{"formula": "K4SeSO6", "sg": "P3m1, #156", "case": "-2% (0001) biaxial strain", "xc": "LDA", "calculated minimum vertical band gap [eV]": 4.294}
{"formula": "Bi2OS2", "sg": "P4/nmm, #129", "case": "strained +6.75% in shear between [001] and [100]", "expt.": "unstrained Bi2OS2 (tetragonal layered, CeOBiS2 type, P4/nmm): band gap = 0.99 eV (powder, diffuse reflectance)", "xc": "HSE12+SOC", "calculated minimum vertical band gap [eV]": 0.712}
{"formula": "CaBi2O6", "sg": "P-31m, #162", "case": "using the SrBi2O6 cell parameters", "xc": "mTASK", "calculated minimum vertical band gap [eV]": 2.617}
{"formula": "NaC", "sg": "Immm", "xc": "MS1", "calculated minimum vertical band gap [eV]": 4.200}